Simulation summary

[DFT (PBE)] Si6C5Ge (Cm), under 12 GPa pressure: a-axis lattice constant = 16.68 Å, lattice parameter b = 3.088 Å, c-axis lattice parameter = 5.556 Å, crystallographic density Dx = 3.700 g/cm³, average nearest-neighbour interatomic distance = 1.900 Å, minimum first-shell coordination distance d_min of Ge = 2.191 Å
[DFT (PBE)] AlSb (F-43m): a-axis lattice constant = 6.224 Å, crystallographic density Dx = 4.098 g/cm³, average nearest-neighbour interatomic distance = 2.695 Å, minimum first-shell coordination distance d_min of Sb = 2.695 Å, d_max from Sb to its first coordination shell = 2.695 Å; vs lab value: a = 6.136 Å (zincblende, 298 K), density 4.26 g/cm³ (300 K)
[DFT (PBEsol)] InGa3P2As2 (Pmm2): a-axis lattice constant = 3.986 Å, lattice parameter b = 3.998 Å, c-axis lattice parameter = 11.35 Å, crystallographic density Dx = 4.917 g/cm³, average nearest-neighbour interatomic distance = 2.424 Å, minimum first-shell coordination distance d_min of As = 2.441 Å
[DFT (PBE)] Cd3SeTe2 (P3m1), +0.5% [1-100] uniaxial strain: a-axis lattice constant = 4.599 Å, c-axis lattice parameter = 11.21 Å, crystallographic density Dx = 5.450 g/cm³, average nearest-neighbour interatomic distance = 2.774 Å, minimum first-shell coordination distance d_min of Te = 2.839 Å, d_max from Te to its first coordination shell = 2.866 Å
[DFT (PBEsol)] AgSbBr4, atomically thin sheet: a-axis lattice constant = 4.028 Å, lattice parameter b = 7.154 Å, average nearest-neighbour interatomic distance = 2.796 Å, vertical height h between the lowest and highest atoms = 3.399 Å
[DFT (PBEsol)] wurtzite aluminum phosphide, under 2 GPa pressure: a-axis lattice constant = 3.833 Å, c-axis lattice parameter = 6.294 Å, crystallographic density Dx = 2.403 g/cm³, average nearest-neighbour interatomic distance = 2.349 Å, minimum first-shell coordination distance d_min of Al = 2.349 Å, d_max from Al to its first coordination shell = 2.359 Å; vs lab value: AlP (cubic, F-43m) at ambient pressure: density 2.4 g/cm³ (300 K)
[DFT (PBE)] CsCl-type TiCo, -2.25% [111] uniaxial strain (remark: doubtful): a-axis lattice constant = 2.965 Å, crystallographic density Dx = 6.811 g/cm³, average nearest-neighbour interatomic distance = 2.515 Å, minimum first-shell coordination distance d_min of Ti = 2.515 Å, d_max from Ti to its first coordination shell = 2.585 Å, average strain perpendicular to the loading direction = 0.801 %; vs lab value: unstrained TiCo (CsCl type, Pm-3m): a = 2.995 Å
[DFT (PBEsol)] yttrium niobate (YNbO4) (Cmmm), under 1.5 GPa pressure: a-axis lattice constant = 6.874 Å, lattice parameter b = 7.062 Å, c-axis lattice parameter = 3.210 Å, crystallographic density Dx = 5.239 g/cm³, average nearest-neighbour interatomic distance = 2.014 Å, minimum first-shell coordination distance d_min of O = 1.934 Å; vs lab value: YNbO4 (C2/c) at ambient pressure: density 5.52 g/cm³
[DFT (LDA)] Mg4CdO5 (Immm): a-axis lattice constant = 3.006 Å, lattice parameter b = 4.307 Å, c-axis lattice parameter = 15.22 Å, crystallographic density Dx = 4.880 g/cm³, average nearest-neighbour interatomic distance = 2.078 Å
[DFT (r2SCAN)] InGaTeSe (P2/m): a-axis lattice constant = 7.174 Å, lattice parameter b = 4.180 Å, c-axis lattice parameter = 10.33 Å, crystallographic density Dx = 6.288 g/cm³, average nearest-neighbour interatomic distance = 2.886 Å, lattice angle β of the conventional cell = 90.44 degrees
[DFT (r2SCAN)] Ta2Nb2CN3 (Cm), +3% [100] uniaxial strain: a-axis lattice constant = 10.71 Å, lattice parameter b = 3.090 Å, c-axis lattice parameter = 5.403 Å, crystallographic density Dx = 11.35 g/cm³, average nearest-neighbour interatomic distance = 2.167 Å, minimum first-shell coordination distance d_min of N = 2.200 Å
[DFT (PBE)] CuBiOTe (P4/nmm), +1.5% [001] uniaxial strain: a-axis lattice constant = 4.043 Å, c-axis lattice parameter = 9.888 Å, crystallographic density Dx = 8.549 g/cm³, average nearest-neighbour interatomic distance = 2.525 Å, minimum first-shell coordination distance d_min of Bi = 2.374 Å, d_max from Bi to its first coordination shell = 2.374 Å; vs lab value: unstrained CuBiOTe (tetragonal layered, P4/nmm): a = 4.038, c = 9.518 Å (XRD refinement)
[DFT (PBE)] InGa2AlP4 (Pm), (010) biaxial strain, ε = +1%: a-axis lattice constant = 6.948 Å, lattice parameter b = 3.949 Å, c-axis lattice parameter = 6.958 Å, crystallographic density Dx = 3.737 g/cm³, average nearest-neighbour interatomic distance = 2.415 Å, minimum first-shell coordination distance d_min of Al = 2.376 Å
[DFT (PBE)] Ga2Al2Sb3As (R3m), (11-20) biaxial strain, ε = +1%: a-axis lattice constant = 4.361 Å, c-axis lattice parameter = 42.43 Å, crystallographic density Dx = 4.551 g/cm³, average nearest-neighbour interatomic distance = 2.624 Å, minimum first-shell coordination distance d_min of Ga = 2.514 Å, d_max from Ga to its first coordination shell = 2.700 Å
[DFT (PBE)] Sr2PdO3 (Immm), (100) biaxial strain, ε = +0.75%: a-axis lattice constant = 3.569 Å, lattice parameter b = 4.063 Å, c-axis lattice parameter = 12.98 Å, crystallographic density Dx = 5.816 g/cm³, average nearest-neighbour interatomic distance = 2.205 Å, minimum first-shell coordination distance d_min of O = 2.032 Å; vs lab value: Sr2PdO3 (orthorhombic Sr2CuO3 type, Immm): a = 3.978, b = 3.531, c = 12.824 Å (295 K, powder XRD, on the paper's own axes); unstrained Sr2PdO3 (Immm): density 6.06 g/cm³ (X-ray density, X-ray powder diffraction)
[DFT (PBE)] Ga3AlN4 (P3m1), -1.5% uniaxial strain along [0001]: a-axis lattice constant = 3.204 Å, c-axis lattice parameter = 10.23 Å, crystallographic density Dx = 5.332 g/cm³, average nearest-neighbour interatomic distance = 1.936 Å, minimum first-shell coordination distance d_min of Ga = 1.953 Å, d_max from Ga to its first coordination shell = 1.968 Å
[DFT (PBEsol)] GeSi2O6 (C222), under 3 GPa pressure: a-axis lattice constant = 5.134 Å, lattice parameter b = 8.951 Å, c-axis lattice parameter = 5.674 Å, crystallographic density Dx = 2.863 g/cm³, average nearest-neighbour interatomic distance = 1.632 Å, minimum first-shell coordination distance d_min of Si = 1.614 Å
[DFT (PBEsol)] Ga3Al2As4Sb (R3m), (0001) biaxial strain, ε = -1.6%: a-axis lattice constant = 4.013 Å, c-axis lattice parameter = 50.44 Å, crystallographic density Dx = 4.847 g/cm³, average nearest-neighbour interatomic distance = 2.465 Å, minimum first-shell coordination distance d_min of Ga = 2.452 Å, d_max from Ga to its first coordination shell = 2.632 Å
[PBE+D3(BJ)] NbMo3S8 (P-6m2), -0.75% [0001] uniaxial strain: a-axis lattice constant = 3.186 Å, c-axis lattice parameter = 23.79 Å, crystallographic density Dx = 5.058 g/cm³, average nearest-neighbour interatomic distance = 2.414 Å, minimum first-shell coordination distance d_min of S = 2.405 Å, d_max from S to its first coordination shell = 2.441 Å
[DFT (PBE)] FeCoB2 (I-4m2), (001) biaxial strain, ε = -2.25%: a-axis lattice constant = 2.877 Å, c-axis lattice parameter = 14.93 Å, crystallographic density Dx = 7.333 g/cm³, average nearest-neighbour interatomic distance = 1.945 Å, minimum first-shell coordination distance d_min of B = 1.789 Å, d_max from B to its first coordination shell = 1.789 Å
[DFT (PBEsol)] In2Ga3N5 (R3m): a-axis lattice constant = 3.313 Å, c-axis lattice parameter = 40.97 Å, crystallographic density Dx = 6.508 g/cm³, average nearest-neighbour interatomic distance = 1.991 Å, minimum first-shell coordination distance d_min of In = 2.095 Å, d_max from In to its first coordination shell = 2.169 Å
[DFT (PBEsol)] Pb3ZrTi2O9 (Pm), +3.6% biaxial strain in the (001) plane: a-axis lattice constant = 5.990 Å, lattice parameter b = 4.110 Å, c-axis lattice parameter = 8.734 Å, crystallographic density Dx = 7.633 g/cm³, average nearest-neighbour interatomic distance = 2.017 Å, minimum first-shell coordination distance d_min of O = 1.752 Å
[DFT (PBE)] PtCrO2 (C2/m), -1.5% [001] uniaxial strain: a-axis lattice constant = 4.970 Å, lattice parameter b = 2.977 Å, c-axis lattice parameter = 6.258 Å, crystallographic density Dx = 10.30 g/cm³, average nearest-neighbour interatomic distance = 1.985 Å, minimum first-shell coordination distance d_min of Cr = 1.976 Å
[DFT (PBE)] Na2OsO4 (P-62m), (0001) biaxial strain, ε = -2.4%: a-axis lattice constant = 9.463 Å, c-axis lattice parameter = 3.224 Å, crystallographic density Dx = 5.981 g/cm³, average nearest-neighbour interatomic distance = 2.032 Å, minimum first-shell coordination distance d_min of Na = 2.257 Å, d_max from Na to its first coordination shell = 2.762 Å; vs lab value: unstrained Na2OsO4 (hexagonal, P-62m): a = 9.613, c = 3.157 Å (powder, 300 K, synchrotron XRD)